Calculated properties

Crystal & Symmetry & Case & Functional & Remark & Result & lab value \\
\hline
Al1 Ga1 O3 & R32, #155 & V_O× center (site 2 of 2), 40-atom cell, from the pure elements & PBEsol & - & E_f 6.2 eV & - \\
FeSi-type OsSi & P213 & - & r2SCAN & - & formation energy -0.4 eV per atom & formation enthalpy = -65.2 kJ/mol, or -0.338 eV/atom (298 K) \\
In2PAs & I-42d & (110) surface, 6.3 Å film & PBEsol & - & conduction band minimum below the vacuum level 4.6 eV & - \\
ordered ZrBr3.5Cl0.5 & P1, #1 & - & PBE+D3(BJ) & - & V/N 32 Å³/atom & - \\
Cd3 Mg2 S1 Se5 Zn1 & P3m1, #156 & - & r²SCAN+rVV10 & - & formation energy -1.0 eV per atom & - \\
Co1 Ir2 & P-3m1, #164 & - & MACE-MPA-0 (machine-learned potential) & - & V/N 14 Å³/atom & - \\
Bi1 K1 Mg1(1 0 0) slab & P4/nmm, #129 & 12.2 Å film & PBEsol & - & computed band gap 0.4 eV & bulk Bi1 K1 Mg1 (P4/nmm): band gap = 0.02 eV (single crystal, 5.2 K, scanning tunnelling spectroscopy) \\
Al3 As3 Ga1 Sb1 & R3m, #160 & - & MACE-MPA-0+D3(BJ) (machine-learned potential) & - & V/N 24 Å³/atom & - \\
C1 N2 Ti1 W2 & P-6m2, #187 & Mo_W center, 1 in 8 & PBEsol & - & unit-cell parameter a 2.865 angstrom; unit cell dimension c 8.362 angstrom; mean dopant–neighbour distance over the 6 closest atoms 2.162 angstrom; relative change in volume per atom -0.121 % & - \\
wurtzite CdS & P6_3mc, #186 & V_S× center, 36-atom cell, S-rich & PBEsol & doubtful & E_f 2.8 eV & - \\
Mg2 O3 Zn1 & P-3m1, #164 & Mg_Zn× center, under +1.2% of biaxial strain in the (0001) plane ({111} on the underlying cubic axes), 24-atom cell & LAK & - & computed largest gap near EF 4.525 eV; computed energy gap between occupied and unoccupied states 4.525 eV & - \\
Al2 In1 N3 & Cm, #8 & C_N center (site 2 of 6), 1 in 18 & r2SCAN & doubtful & computed energy gap between occupied and unoccupied states 0.538 eV & - \\
CsCl-type AlFe & - & - & PBEsol & - & net magnetic moment μ 0.3 μ_B/atom & - \\
Co2C & Pnnm & - & PBE & - & D(E) averaged from about 0.2 eV below to about 0.2 eV above EF 0.824 states/eV per atom & - \\
Bi1 Sb1 Se1 Te2 & P2_1/m, #11 & free-standing 2D crystal, 2 layers & HSE06 & - & computed band gap 0.7 eV & - \\
Al2 Ga1 P4 Sc1 & P4/mmm, #123 & V_P× center (next to 4 Al, 1 Ga and 1 Sc), under +3% of biaxial strain in the (001) plane, 32-atom cell, from the pure elements & PBE & doubtful: it includes the strain energy of another functional's geometry & E_f 1.0 eV & - \\
chalcopyrite AgInSe2 & I-42d, #122 & - & PBE & - & unit-cell parameter a 6.196 angstrom; unit cell dimension c 12.07 angstrom; ρ_calc 5.454 g/cm3; mean nearest-neighbor separation 2.654 angstrom; minimum interatomic distance 2.647 angstrom & a = 6.091, c = 11.712 Å (chalcopyrite), density = 5.81 g/cm³ (chalcopyrite, X-ray) \\
AgCu2Sn & Pmn21 & (100) surface, 6.7 Å film & PBEsol & - & D(E) averaged from about 0.2 eV below to about 0.2 eV above EF 0.378 states/eV per atom & - \\
ordered In0.75Al0.25N & Cm, #8 & - & LDA & - & V/N 14 Å³/atom & - \\
2H-MoTe2 & - & Bi_Mo center, 1 in 8 & r²SCAN+rVV10 & - & ΔE_sub 3.4 eV & - \\
C3 Hf2 N3 Ti4 & C2, #5 & S_N center (site 2 of 3), 1 in 9 & r²SCAN+D3(BJ)-ATM & - & D(E) averaged from about 0.4 eV below to about 0.4 eV above EF 0.303 states/eV per atom & - \\
C3 In1 Nb4 & P6_3/mmc, #194 & - & PBEsol & - & D(E) averaged from about 0.4 eV below to about 0.4 eV above EF 0.272 states/eV per atom & - \\
In1 N3 Sc2(0 0 1) slab & Immm, #71 & 9.6 Å film & LDA & - & E_vac − E_VBM 4.1 eV & - \\
ordered Ge0.5Si0.5O2 & Cmmm, #65 & Al_Si center, under +1% of biaxial strain in the (001) plane ({001} on the underlying tetragonal axes), 1 in 4 & PBEsol+D3 & - & computed largest gap near EF 2.937 eV; computed energy gap between occupied and unoccupied states 0.000 eV & - \\
ordered MoS1.5Se0.5 & P2_1/m, #11 & free-standing 2D crystal, 1 layer & r²SCAN+D3(BJ) & doubtful & E_vac − E_VBM 6.2 eV & - \\
3R-MoS2 & - & - & PBE+D3(BJ) & - & unit-cell parameter a 3.152 angstrom; unit cell dimension c 17.96 angstrom; ρ_calc 5.160 g/cm3; mean nearest-neighbor separation 2.399 angstrom; mean nearest-neighbour (NN) distance of sulfur for a coordination number of 3 2.399 angstrom & a = 3.166 Å (3R-MoS2 type), density = 5.0098 g/cm³ (3R, single crystal) \\
S5 Se1 Zn6 & P-4m2, #115 & - & PBE+D3 & doubtful: it includes the strain energy of another functional's geometry & formation energy -0.9 eV per atom & - \\
Al12 As9 P2 Sb1 & Pm, #6 & V_As× center (site 1 of 6), 24-atom cell & HSE06 & - & computed energy gap between occupied and unoccupied states 0.000 eV & - \\
Ga1 Se1 & P-6m2, #187 & free-standing 2D crystal, 3 layers & PBE0@PBE & - & computed smallest valence-to-conduction band gap at the same k-point 2.589 eV & bulk Ga1 Se1 (ε, P-6m2): smallest direct gap = 2.03 eV (single crystal, optical absorption) \\
ordered GaSe0.25S0.75 & P3m1, #156 & Ge_Ga center (site 3 of 4), 1 in 16 & PBE+D3(BJ) & doubtful: the moment doesn't fit the electron count, so bands are partly filled on this k-mesh & total spin magnetic moment of the cell 0.556 μB; highest spin moment of any atom 0.074 μB & - \\
Mg3ZnO4 & P-43m & - & PBE & - & V/N 12 Å³/atom & - \\
Ga1 P1(1 1 0) slab & - & 7.7 Å film & PBE+D3(BJ) & - & conduction band minimum below the vacuum level 4.1 eV & electron affinity = 3.74 eV ((110) face, photoemission ionisation energy less the band gap) \\